r2SCAN+D4 predicts that a sheet of beryllium chloride (BeCl2) (P-3m1) (1 layer) has an IP of 8.01 eV.
DFT-PBE gives hcp Ru (P63/mmc) an atomic volume of 13.7 Å^3/atom. Experimentally, Ru (P63/mmc) has a volume of 13.57 Å³/atom (diffraction).
DFT-PBEsol predicts that a Mo dopant on an In site (site 1 of 2) in indium gallium aluminum sulfide (In2GaAlS6) (R3) (1 in 6) has a unit-cell parameter a of 6.292 Å, a length of lattice vector c of 16.99 Å, a mean dopant–neighbour distance over the 6 closest atoms of 2.472 Å and a relative variation of the volume per atom of -1.279 %.
DFT-PBEsol gives a Sb dopant on a Ge site in beta-Ge3N4 (P63/m) (1 in 12) (remark: doubtful) a mean dopant–neighbour distance over the 4 closest atoms of 2.050 Å.
LAK predicts that the (11-20) face of ordered PbS0.5Se0.5 (R-3m) (6.5 Å film) has a work function φ of 4.43 eV.
r2SCAN+rVV10 gives SnGeCSi5 (Cm) (remark: doubtful: it includes the strain energy of another functional's geometry) a ΔE_mix vs. Cm SnGe2Si5 and Cm SnC2Si5 of 131.9 meV per atom.
DFT-PBEsol predicts that zinc chloride (ZnCl2) (Pna21) has a ΔE_f of -1.18 eV per atom. Experiment gives ZnCl2 (Pna21) a formation enthalpy of -415.1 kJ/mol (at 298 K).
PBE+D3(BJ) predicts that mitrofanovite Pt3Te4 has a N(E) within ~0.4 eV of E_F of 0.329 states/eV per atom.